| formula | space group | system | method | remark | result | experiment |
|---|---|---|---|---|---|---|
| Ag₆ZnGa | P6̄m2, No. 187 | - | r²SCAN | - | formation enthalpy 0.00 eV per atom | - |
| PdAu₅Cu₄ | Cmmm, No. 65 | - | DFT-LDA | doubtful: it includes the strain energy of another functional's geometry | formation enthalpy -0.07 eV per atom | - |
| Cu₇Cd | Fm3̄m, No. 225 | - | r²SCAN+SOC | - | computed energy gap 0.00 eV | - |
| Pb₇S₅Se₂ | R3̄m, No. 166 | - | SevenNet-l3i5 (machine-learned potential) | - | formation enthalpy -0.55 eV per atom | - |
| CrB₂ (chromium diboride) | R3̄m, No. 166 | biaxially strained by -1.2% in the (101̄0) plane | r²SCAN | - | volume 7.6 Å³/atom | unstrained CrB2 (P6/mmm): volume = 7.82 Å³/atom (diffraction) |
| YRu₃B₂ | P6/mmm, No. 191 | - | GGA-PBEsol | - | volume 12.9 Å³/atom | volume = 13.13 Å³/atom (diffraction) |
| V₂TiZr₂N₅ | R3m, No. 160 | under uniaxial strain of -0.75% in the [0001] direction | PET-OMat-S (machine-learned potential) | - | volume 10.3 Å³/atom | - |
| Ag3PO4 | P-43n | -0.8% uniaxial strain along [001] | GGA-PBEsol | - | median optical transition energy 6.481 eV; ΔE vs. the undeformed cell 0.169 meV atom⁻¹; uniaxial stress (tension positive) -0.438 GPa | - |
| TiIrGa₅ | P4/mmm, No. 123 | - | mBEEF | - | volume 15.9 Å³/atom | - |
| LaScP2 | R-3m | - | PET-OMat-S (machine-learned potential) | - | formation enthalpy -1.49 eV per atom | - |
| H₂TeNF₅ | P2₁, No. 4 | - | r²SCAN+D3(BJ) | - | volume 11.6 Å³/atom | volume = 12.69 Å³/atom (160 K, diffraction) |
| CaMgMn₄O₁₀ | Amm2, No. 38 | - | r²SCAN | not the ground state | computed energy gap 0.42 eV | - |
| Ir₃Zn₂ | R3̄m, No. 166 | lattice fixed to that of Ir₃Cu₂ | r²SCAN | - | mean NN distance 2.629 Å; mean distance between the zinc site and the 12 closest atoms 2.660 Å | - |
| Zr₂PdCu | P4/mmm, No. 123 | [110] axis strained by +2%, remaining dimensions unchanged | EAM (force field) | doubtful: it relaxed to a cell whose proportions differ from the given one's by over 8% | ΔE vs. the undeformed cell 4.142 meV atom⁻¹; uniaxial stress (tension positive) 3.611 GPa | - |
| A15 Cr₃Rh | Pm3̄n, No. 223 | - | GGA-PBEsol | - | volume 12.0 Å³/atom | - |
| Hf3Sn2 | P4/mbm | - | r²SCAN | - | volume 22.0 Å³/atom | - |